Computed values

Compound & Space group & measured & Functional & Remark & Result \\
\hline
Cs2KMnF6 & Fm-3m & - & MS2 & - & magnetic moment 0.4 μB/atom \\
orthoferrite SmFeO3 & Pnma & a = 5.591, b = 7.711, c = 5.402 Å (295 K, powder XRD, on the paper's own axes) & LAK & - & lattice constant a 5.672 Å; lattice constant b 7.775 Å; lattice constant c 5.422 Å \\
alpha-Nb2C & Pnma & - & DFT-r2SCAN & - & volume 14 Å³/atom \\
FeAl & Pm-3m & volume 12.32 Å³/atom (diffraction) & optB88-vdW & - & volume 12 Å³/atom \\
C14 TiCr2 & - & - & optB88-vdW & - & magnetic moment 0.0 μB/atom \\
Bi3(TeO6)(BO3) & P6_3 & - & DFT-r2SCAN & - & cohesive energy 4.47 eV per atom \\
zircon-type YbVO4 & - & band gap 3.79 eV (optical absorption) & DFT-r2SCAN & - & computed band gap 1.0 eV \\
AlB2-type VB2 & P6/mmm & - & optB86b-vdW & - & elastic constant C33 490 GPa; elastic constant C44 228 GPa; elastic constant C66 282 GPa \\
InVO4-III & - & volume 13.53 Å³/atom (diffraction) & vdW-DF2 & - & volume 15 Å³/atom \\
Ag2WO4 & Pnn2 & Ag2WO4 (phase not stated): formation enthalpy -221.2 kcal/mol (298 K) & revPBE & - & formation energy -1.2 eV/atom \\
corundum-type V2O3 & R-3c & ordered moment 1.2 μB (for V) & LAK & - & spin moment of V 1.45 μB \\
beta-Ag2MoO4 & - & formation enthalpy -200.5 kcal/mol (298 K) & B3LYP & - & formation energy -1.4 eV/atom \\
zinc-blende InSb & F-43m & cohesive energy 2.78 eV per atom (enthalpy of atomisation) & DFT-r2SCAN & - & cohesive energy 2.72 eV per atom \\
ε-FeSi & P213 & highest zone-centre phonon 454 cm⁻¹ (cubic B20, single crystal, 4 K, far-infrared reflectivity) & r2SCAN+rVV10 & without LO-TO splitting & highest zone-center phonon 463 cm-1 \\
HgTe & F-43m & C44 21.1 GPa (single crystal) & LAK & - & elastic constant C33 43.7 GPa; elastic constant C44 19.4 GPa; elastic constant C66 19.4 GPa \\
PbCl2-type SnCl2 & - & band gap 3.9 eV & r2SCANh & - & computed least direct gap 4.13 eV \\
beta-RuP4 & P-1 & volume 15.44 Å³/atom (diffraction) & DFT-PBE & - & volume 16 Å³/atom \\
Y5Pb3 & P63/mcm & formation enthalpy -535.2 kJ/mol (direct isoperibol calorimetry) & DFT-HSE06 & - & formation energy -0.7 eV/atom \\
α-BeH2 & Ibam & - & revTPSS & - & isotropic shear modulus 26.8 GPa; isotropic Young's modulus 57.8 GPa; isotropic Poisson's ratio 0.0793; elastic constant C11 42.7 GPa; elastic constant C12 -3.1 GPa; elastic constant C13 0.2 GPa \\
Mn3Ta2O8 & I4_1/a & a = 11.273 Å (tetragonal anion-deficient fluorite-related, 300 K, powder neutron diffraction) & revPBE+D3 & D3 may have made this false & lattice constant a 11.229 Å; lattice constant c 9.788 Å \\
BaNd2CuO5 & P4/mbm & - & DFT-HSE06 & 4f levels left out & computed band gap 3.6 eV \\
half-Heusler TiPtSn & F-43m & volume 19.48 Å³/atom (diffraction) & PET-MAD (a learned potential that was trained on r2SCAN), at its own relaxed structure and not DFT's & - & volume 20 Å³/atom \\
rock-salt TiC & Fm-3m & shear modulus 186 GPa (single crystal, 298 K), Young's modulus 450 GPa (refractory fibre), Poisson's ratio 0.19 (ceramic, 298 K, hot-pressed, pulse echo overlap), C11 500 GPa, C12 113 GPa (NaCl structure) & revTPSS & - & isotropic shear modulus 190 GPa; isotropic Young's modulus 458 GPa; isotropic Poisson's ratio 0.205; elastic constant C11 552 GPa; elastic constant C12 113 GPa; elastic constant C13 113 GPa \\
MgO & Fm-3m & highest zone-centre phonon 396 cm⁻¹ (rocksalt, single crystal, 300 K, infrared spectroscopic ellipsometry) & optB86b-vdW & without LO-TO splitting & highest zone-center phonon 386 cm-1 \\